- HgZn4Se2Te3 (R3m): TASK calculated VBM–CBM gap 1.15 eV
- Ta2BeCo3 (R-3m, no. 166): DFT (r2SCAN) calculated VBM–CBM gap 0.00 eV
- BaBi2B2O7 (R32): hybrid DFT (HSE06) calculated VBM–CBM gap 3.66 eV
- HgCd3Te4 (I-42m, no. 121): HSEsol calculated VBM–CBM gap 0.96 eV [lab value: Cd0.75Hg0.25Te (alloy, F-43m): optical gap 1.03 eV (film, electrodeposited, annealed at 300 C, optical absorption)]
- TiCoAl (I4mm), -1.5% uniaxial strain along [001]: MS1 calculated VBM–CBM gap 0.00 eV
- zinc-blende CdTe (F-43m): DFT-PBEsol calculated VBM–CBM gap 0.62 eV [lab value: band gap 1.5 eV (sphalerite, at Γ)]
- ScCu2Zn (Fm-3m, no. 225), on the lattice of ScAu2Zn: HISS calculated VBM–CBM gap 0.00 eV
- AuGaSSe (R3m, no. 160), on the lattice of InGaSSe: MGGAC calculated VBM–CBM gap 0.00 eV
- TiNb3Ru (R3m, no. 160): hybrid DFT (HSE06) calculated VBM–CBM gap 0.00 eV
- Hf4TaW3Si4 (I-42m, no. 121), -2.25% biaxial strain in the (001) plane, other dimensions held: HISS calculated VBM–CBM gap 0.00 eV
- Cu2TeBr6 (R-3, no. 148), +2.4% uniaxial strain along [1-100], other dimensions held: M05 calculated VBM–CBM gap 3.49 eV
- TiAlSi (Cmcm, no. 63): hybrid DFT (HSE06) calculated VBM–CBM gap 0.00 eV
- TiTaCr4 (F-43m, no. 216), +2% biaxial strain in the (110) plane: DFT (r2SCAN) calculated VBM–CBM gap 0.00 eV
- SrNi (P6_3/mmc, no. 194), on the lattice of BaNi: hybrid DFT (HSE06) calculated VBM–CBM gap 0.00 eV
- Pt9Al2Sn (P-3m1, no. 164): AM05 calculated VBM–CBM gap 0.00 eV
- ThTeF2 (Pmmn, no. 59), -0.8% uniaxial strain along [001]: Hartree-Fock calculated VBM–CBM gap 7.61 eV
- K2SeS (P63mc), +4.5% biaxial strain in the (0001) plane, other dimensions held: revM06 calculated VBM–CBM gap 3.83 eV
- Mg3Au4Zn (P4/mmm, no. 123): GAM calculated VBM–CBM gap 0.00 eV
- Ca4Mg (I4/m, no. 87): hybrid DFT (HSE06) calculated VBM–CBM gap 0.00 eV
- LiVO3 (Cm, no. 8): PBEsol+U calculated VBM–CBM gap 2.93 eV [lab value: LiVO3 (C2/c): band gap 3.1 eV (powder, 295 K, diffuse reflectance)]
- LuVO4 (I4_1/amd, no. 141), on the lattice of BiVO4: hybrid DFT (HSE06) calculated VBM–CBM gap 4.31 eV [lab value: unstrained LuVO4 (I41/amd): band gap 3.79 eV (normal-incidence reflectance maximum)]
- BaAg2SnS4 (I222, no. 23): HISS calculated VBM–CBM gap 1.90 eV [lab value: band gap 1.77 eV (orthorhombic, single crystal)]
- CsInC2S6 (R-3, no. 148): HSE12s calculated VBM–CBM gap 1.64 eV
- YVO4 (I41/amd): DFT-PBEsol calculated VBM–CBM gap 2.92 eV [lab value: band gap 3.8 eV]